Calculated properties

RbSb in P212121 by hybrid DFT (HSE06) -> mean atomic volume 43.9 Å³/atom [observed: volume 42.17 Å³/atom (diffraction)]
FeKO<sub>2</sub> in Pbca, #61 by PET-OMATPES (a learned potential that was trained on r²SCAN), at its own relaxed structure and not DFT's -> mean atomic volume 15.7 Å³/atom [observed: volume 15.55 Å³/atom (diffraction)]
kosmochlor (CrNaSi<sub>2</sub>O<sub>6</sub>) by revPBE+D3 -> mean atomic volume 10.6 Å³/atom [observed: volume 10.47 Å³/atom (diffraction)]
zabuyelite (Li2CO3) in C2/c by DFT (PBE) -> mean atomic volume 10.1 Å³/atom [observed: volume 9.73 Å³/atom (diffraction)]
filled skutterudite Ru<sub>4</sub>PrP<sub>12</sub> by DFT (r2SCAN) -> mean atomic volume 15.5 Å³/atom
pyrite-type PtSb<sub>2</sub> by PBE0 -> mean atomic volume 22.5 Å³/atom [observed: volume 22.28 Å³/atom (diffraction)]
alpha-Cd<sub>3</sub>P<sub>2</sub> by vdW-DF-cx -> mean atomic volume 23.3 Å³/atom [observed: Cd3P2 (Pn-3m): volume 22.25 Å³/atom (diffraction)]
eta-Ni<sub>2</sub>Ti<sub>4</sub>O by BLYP -> mean atomic volume 13.4 Å³/atom [observed: volume 12.98 Å³/atom (diffraction)]
In<sub>2</sub>Eu<sub>3</sub>P<sub>4</sub> in Pnnm, #58 by DFT (PBEsol) -> mean atomic volume 23.7 Å³/atom [observed: volume 25.59 Å³/atom (90 K, diffraction)]
hexagonal CdSe by MACE-MPA-0 (a learned potential that was trained on PBE), at its own relaxed structure and not DFT's -> mean atomic volume 30.3 Å³/atom [observed: volume 28.05 Å³/atom (diffraction)]
rock-salt VN in Fm-3m by PBE0 -> mean atomic volume 9.2 Å³/atom [observed: volume 8.82 Å³/atom (293 K, diffraction)]
wurtzite-stannite ZnCu<sub>2</sub>SiS<sub>4</sub> by DFT (PBE) -> mean atomic volume 18.4 Å³/atom [observed: volume 18.26 Å³/atom (296 K, diffraction)]